Calculated properties

TaOTe in Pmn21, at 5 GPa
functional: PBE
electronic DOS in a window of about ±0.2 eV centered on the Fermi energy: 0.585 states/eV per atom

tantalum niobium carbide TaNb₃C₄ in Pmmm, orthorhombic
functional: PBE
electronic DOS in a window of about ±0.2 eV centered on the Fermi energy: 0.346 states/eV per atom

BiFeO₃ (bismuth iron oxide) in R3c, rhombohedral
functional: WC
remark: not the ground state
electronic DOS in a window of about ±0.2 eV centered on the Fermi energy: 0.579 states/eV per atom
spin polarization near the Fermi level: -57.94 %
maximum local spin moment: 2.708 μB
expt.: ordered moment 3.9 μB (for Fe, give or take 0.2, including the spin that spreads onto neighbouring oxygen, at 5 K, by inelastic neutron scattering, on a single crystal)

indium gallium aluminum selenide InGaAl₂Se₆ in P3̄m1, trigonal
functional: r2SCAN
electronic DOS in a window of about ±0.2 eV centered on the Fermi energy: 0.366 states/eV per atom

hafnium tungsten silicide HfWSi₄ in Amm2, orthorhombic
functional: PBE
electronic DOS in a window of about ±0.2 eV centered on the Fermi energy: 0.460 states/eV per atom

intermetallic RuIr in P6̄m2, hexagonal, -3.6% biaxial strain in the (0001) plane
functional: PBE
electronic DOS in a window of about ±0.2 eV centered on the Fermi energy: 0.990 states/eV per atom
Fermi velocity averaged over the Fermi surface: 5.466 10⁵ m/s
mean biaxial stress (tension positive): -30.59 GPa

intermetallic CaYAl₈ in Cmmm, orthorhombic, -1.2% uniaxial strain along [010]
functional: PW91
electronic DOS in a window of about ±0.2 eV centered on the Fermi energy: 0.551 states/eV per atom

YCl, sheet
functional: PBEsol+SOC
electronic DOS in a window of about ±0.2 eV centered on the Fermi energy: 1.554 states/eV per atom

Al₄N₃As in Amm2, orthorhombic
functional: PBE+SOC
electronic DOS in a window of about ±0.2 eV centered on the Fermi energy: 0.098 states/eV per atom

MoVP₂I₂ in P6̄m2, hexagonal, at 1 GPa
functional: LDA
electronic DOS in a window of about ±0.2 eV centered on the Fermi energy: 1.094 states/eV per atom
spin polarization near the Fermi level: 39.53 %
maximum local spin moment: 1.188 μB

Heusler Ni₂MnSn in Fm3̄m, cubic, +1.6% biaxial strain in the (111) plane
functional: PBEsol
electronic DOS in a window of about ±0.2 eV centered on the Fermi energy: 0.654 states/eV per atom
Fermi velocity averaged over the Fermi surface: 4.384 10⁵ m/s
spin polarization near the Fermi level: -27.44 %
maximum local spin moment: 3.404 μB
strain-induced change in total energy: 6.203 meV/atom
mean biaxial stress (tension positive): 4.855 GPa

strontium gold silicide SrAuSi₃ in I4mm, tetragonal
functional: PBE
electronic DOS in a window of about ±0.2 eV centered on the Fermi energy: 0.255 states/eV per atom